First-principles data

A neutral K interstitial ($\mathrm{K_{i}}$) in K$_{2}$HCl (#166) (supercell of 28 atoms) was studied in PBE, where its greatest distance moved by any host atom equals 0.621 Å.
The (010) surface of Zr$_{2}$CN (#12) (6.6 Å thick film) was studied in PBE, where its surface energy σ equals 2.92 J m-2.
Within MACE-MPA-0+D3(BJ) (machine-learned potential), H$_{2}$CdO$_{2}$ (#164) is found to have a volume per atom of 10.1 Å^3/atom. Experiment gives H2CdO2 (Cm) a volume of 9.85 Å³/atom (diffraction).
ordered PdSe$_{1.5}$S$_{0.5}$ (#7) was studied in r²SCAN (remark: doubtful), where its DOS near E$_{F}$ (about ±0.4 eV) equals 0.184 states/eV per atom.
Within PET-MAD-S 1.6 (machine-learned potential), GeSe2 (I-42d) is found to have a volume per atom of 28.0 Å^3/atom.
Within LDA, a neutral Ga monovacancy ($\mathrm{V_{Ga}}$) in ordered Ga$_{0.125}$Al$_{0.875}$ (#65) (supercell of 32 atoms) is found to have a DOS near E$_{F}$ (about ±0.4 eV) of 0.411 states/eV per atom.
Within PBE, a neutral N interstitial defect ($\mathrm{N_{i}}$) in Au$_{2}$Cu (#164) (supercell of 27 atoms) (remark: doubtful) is found to have a DOS near E$_{F}$ (about ±0.4 eV) of 0.372 states/eV per atom.
The (11-20) surface of ordered Ga$_{0.2}$Al$_{0.8}$As$_{0.6}$Sb$_{0.4}$ (#160) (4.2 Å thick film) was studied in PBEsol, where its average nearest-neighbor distance equals 2.470 Å, its separation of the film's two opposite outermost atomic planes equals 2.981 Å and its separation of the closest pair of atoms equals 2.393 Å.
Within AM05, a neutral O interstitial defect ($\mathrm{O_{i}}$) in alpha-tantalum (supercell of 32 atoms) is found to have a DOS near E$_{F}$ (about ±0.4 eV) of 1.121 states/eV per atom.
Within r²SCAN, ordered InAs$_{0.5}$P$_{0.25}$Sb$_{0.25}$ (#111) is found to have a heat of formation of -0.32 eV/atom.
Within LDA, zinc-blende GaAs (F-43m) is found to have a volume per atom of 22.3 Å^3/atom. Experiment gives GaAs (F-43m) a volume of 22.59 Å³/atom (diffraction).
Ta-site Re ($\mathrm{Re_{Ta}}$) (7-fold site) in ordered Ta$_{1.5}$Nb$_{0.5}$O$_{5}$ (#25) (1 of 6 replaced) was studied in PBE (remark: doubtful: the moment doesn't fit the electron count, so bands are partly filled on this k-mesh), where its net μ$_{spin}$ per cell equals 1.333 μ_B and its maximum spin magnetic moment on a single atom equals 0.878 μ_B.
A sheet of α-SnO (P4/nmm) (3 layers) was studied in LDA, where its valence band maximum below the vacuum level equals 4.56 eV. Experimentally, SnO (P4/nmm) has an ionisation energy of 4.65 eV (film, p-type, measured in air, photoelectron spectroscopy in air).
The (100) surface of BaPtSi3 (I4mm) (8.8 Å film) was studied in AM05, where its electron work function equals 3.37 eV.
Within PBEsol, the (110) surface of ZrWTe$_{8}$ (#89) (13.7 Å thick film) is found to have a calculated E$_{g}$ of 0.00 eV.
Within LDA, a 2D form of PtSeTe (#156) (1 monolayer) (remark: doubtful) is found to have an electron affinity χ of 4.90 eV.